Simulation summary

Formula, Symmetry, System, Theory, Remark, Result, measured
Sc3CoRu3In, "R-3m, No. 166", -, r2SCAN meta-GGA, -, magnetic moment 0.00 μB/atom, -
vanadium difluoride, "Pmmn, No. 59", -, r2SCAN+U+rVV10, -, formation energy -2.82 eV/atom, -
LuYGeAs, R3m, spin-orbit: if heavy, "the bands' velocities (r2SCAN, with PBEsol's spin-orbit correction)", -, plasma energy in r2SCAN 4.15 eV, -
phosphorus(III) fluoride, "P63mc, No. 186", -, rev-vdW-DF2, -, density 2.02 g/cm³; energy above competing phases 9 meV/atom, -
TiMoGeSi3, "P4mm, No. 99", -, r2SCAN meta-GGA, the magnetic order is undecided, magnetic moment 0.00 μB/atom, -
CsAg3Hg2SnAs4Se12, P-42c, -, r2SCAN+rVV10, -, formation energy -0.18 eV/atom, -
γ-manganese monoselenide, -, -, Boltzmann equation in r2SCAN, -, "share of the lattice thermal conductivity that is tunnelling between modes at 300 K by the Boltzmann equation in r2SCAN 0.67 %; mean width of the phonons, as a share of their frequency, at 300 K by the Boltzmann equation in r2SCAN 1.62 %", -
Hg2Cd, Pnnm, -, r2SCAN meta-GGA, -, formation energy 0.00 eV/atom, -
Zn3In20SnO32, "P-43m, No. 215", (211) face, r2SCAN+rVV10, perhaps lowered by a distortion, surface energy 0.98 J/m2, -
Fe2Co, "C2/m, No. 12", -, r2SCAN meta-GGA, -, largest atomic moment 3.00 μB; magnetisation 2.49 T; size of the spin polarisation at Fermi level 16 %; lead of parallel spins over the best other order 173 meV per magnetic atom, "Fe2Co (phase not stated): saturation magnetisation = 2.43 T (298 K, saturation induction, approximate composition)"
wurtzite BeO, P63mc, -, HSE06 hybrid DFT, -, lattice thermal conductivity along a at 300 K by the Boltzmann equation in HSE06 390.34 W/(m K); lattice thermal conductivity along b at 300 K by the Boltzmann equation in HSE06 390.34 W/(m K); lattice thermal conductivity along c at 300 K by the Boltzmann equation in HSE06 386.10 W/(m K); free path beyond which half of the heat is carried at 300 K by the Boltzmann equation in HSE06 104.7 nm; mean lattice thermal conductivity with one isotope of each element at 300 K by the Boltzmann equation in HSE06 396.16 W/(m K); share of the heat-carrying phonons' scattering that is by four-phonon collisions at 300 K by the Boltzmann equation in HSE06 5.0 %, "thermal conductivity = 370 W/(m K) (bromellite, in the basal plane), thermal conductivity = 370 W/(m K) (300 K)"
Pb3BiTe2, I4/mmm, -, "r2SCAN+rVV10, for the best-conducting or the mean polarisation", above a zero of ε1 at 0.84 eV that is too damped to count, energy of the lowest plasmon for the best-conducting or the mean polarisation 5.75 eV, -
Os2IrAl4, "I4/mmm, No. 139", -, r2SCAN meta-GGA, -, volume 13.6 Å³/atom, -
BeHfTe, "Cmcm, No. 63", -, anisotropic Eliashberg theory in r2SCAN, -, superconducting temperature by anisotropic Eliashberg theory in r2SCAN 0.0 K, -
MnFe2TiO6, R3, -, r2SCAN+U, -, volume 10.5 Å³/atom, -
BePd2S3, "I-4m2, No. 119", -, HSE06 hybrid DFT, -, calculated least direct gap 1.98 eV, -
InAl5Sb6, Cm, -, r2SCAN+rVV10, -, formation energy -0.18 eV/atom, -
Ti7Si4N13, "R-3m, No. 166", -, r2SCAN meta-GGA, -, formation energy -1.59 eV/atom, -
Ba2SrWO6, "P21/c, No. 14", temperature: 300, HSE06 hybrid DFT, -, lattice thermal conductivity in its best direction at 300 K by the Boltzmann equation in HSE06 1.02 W/(m K); mean lattice thermal conductivity with one isotope of each element at 300 K by the Boltzmann equation in HSE06 0.99 W/(m K); share of the heat-carrying phonons' scattering that is by four-phonon collisions at 300 K by the Boltzmann equation in HSE06 22.1 %; free path beyond which half of the heat is carried at 300 K by the Boltzmann equation in HSE06 2.5 nm; lattice thermal conductivity along a at 300 K by the Boltzmann equation in HSE06 1.00 W/(m K); lattice thermal conductivity along b at 300 K by the Boltzmann equation in HSE06 1.00 W/(m K), -
yttrium molybdate, "C2/c, No. 15", -, r2SCAN meta-GGA, -, bulk modulus 79 GPa, -
Y4Mg3Ag10, "Cmce, No. 64", -, r2SCAN meta-GGA, -, density 7.14 g/cm³; energy above competing phases -12 meV/atom; cohesive energy 3.26 eV/atom; states at Fermi level 0.53 per eV per atom, -
CuAl2Si2As5, "P1, No. 1", -, DD-RSH-CAM with spin-orbit coupling, -, calculated excess of the least direct gap over the band gap by DD-RSH-CAM 0.45 eV, -
CaLa2Si2S2, "R-3m, No. 166", (10-17) face, r2SCAN meta-GGA, -, surface energy 0.84 J/m2, -
CaAg, "Cmcm, No. 63", -, r2SCAN meta-GGA, -, width of the clear window above the lowest plasmon 0.00 eV; width of the hyperbolic range of photon energy 0.00 eV; chroma C* 1; lightness L* 86; redness a* 0.00; yellowness b* 1, -